Simulation summary

## MgGd2Ni2 [P4/mbm, #127]
PBE+U results
mean atomic volume: 20.8 Å3/atom

## Sn4S5Se3 [P3m1, #156], ε_biax = -3% in the (0001) plane
PBE+D3(BJ) results
mean atomic volume: 22.7 Å3/atom

## GeSiO4 [Cmmm, #65]
PET-OMAD-S (machine-learned potential) results
mean atomic volume: 8.6 Å3/atom

## Bi2SbTe3 [P3m1, #156]
PBE+D3(BJ) results
mean atomic volume: 32.7 Å3/atom

## Na3H6TaO7 [R3], +0.8% biaxial strain in the (0001) plane
PET-MAD-S 1.6+D3(BJ) (machine-learned potential) results
mean atomic volume: 9.6 Å3/atom

## PtHgPb [Imma, #74]
PET-OMat-S (machine-learned potential) results
mean atomic volume: 22.8 Å3/atom

## K2TaBiO6 [Amm2, #38]
r²SCAN results
mean atomic volume: 13.7 Å3/atom

## Sr3SnTi2O9 [P4/mmm, #123]
GGA-PBEsol results
mean atomic volume: 12.6 Å3/atom

## Ir2ZnB2 [I4/mmm, #139]
SevenNet-l3i5 (machine-learned potential) results
remark: doubtful: it relaxed to a cell whose proportions differ from the given one's by over 8%
mean atomic volume: 11.8 Å3/atom
experimental value: volume 11.08 Å³/atom (diffraction)

## rock-salt HfN [Fm-3m]
r²SCAN results
mean atomic volume: 11.6 Å3/atom
experimental value: volume 11.53 Å³/atom (diffraction)

## HfZr2SnS8 [C2/m, #12], ε_biax = +1.5% in the (001) plane
GGA-PBE results
mean atomic volume: 24.6 Å3/atom

## C15 TiCo2 [Fd-3m], -3% uniaxial strain along [001]
EAM (force field) results
mean atomic volume: 13.0 Å3/atom
experimental value: unstrained TiCo2 (Fd-3m): volume 12.55 Å³/atom (diffraction)

## In2AsSb [P3m1, #156], ε_biax = +1% in the (0001) plane
GGA-PBE results
mean atomic volume: 33.5 Å3/atom

## rutile-type RuO2
GGA-PBEsol results
mean atomic volume: 10.3 Å3/atom
experimental value: volume 10.46 Å³/atom (diffraction)

## FeIr2Ni [P4/mmm, #123]
RPBE results
remark: not the ground state
mean atomic volume: 13.2 Å3/atom

## MgZn4O5 [Imm2, #44]
GGA-PBEsol results
mean atomic volume: 11.8 Å3/atom

## TaNb3P4 [Pm]
PET-OMAD-S (machine-learned potential) results
mean atomic volume: 16.5 Å3/atom

## ZrTi3Si4 [Pm, #6], under uniaxial strain of -3.6% in the [100] direction
LDA results
mean atomic volume: 14.7 Å3/atom

## NbRu2Pt [Fm-3m, #225]
LDA results
mean atomic volume: 14.7 Å3/atom

## BaNiSnTe4 [I-4, #82], ε_biax = -0.75% in the (001) plane
GGA-PBE results
mean atomic volume: 31.9 Å3/atom

## Sr2RuNbO6 [P4/mmm, #123]
r²SCAN results
mean atomic volume: 12.7 Å3/atom

## D022 TaAl3 [I4/mmm, #139], under uniaxial strain of -2% in the [110] direction
PET-OMat-S (machine-learned potential) results
mean atomic volume: 15.8 Å3/atom
experimental value: unstrained TaAl3 (I4/mmm): volume 15.75 Å³/atom (293 K, diffraction)

## BeMg [P-6m2], at 8 GPa
CHGNet 0.3.0 (machine-learned potential) results
mean atomic volume: 13.7 Å3/atom

## Cd4TeSSe2 [P3m1, #156]
PET-MAD-S 1.6 (machine-learned potential) results
mean atomic volume: 29.4 Å3/atom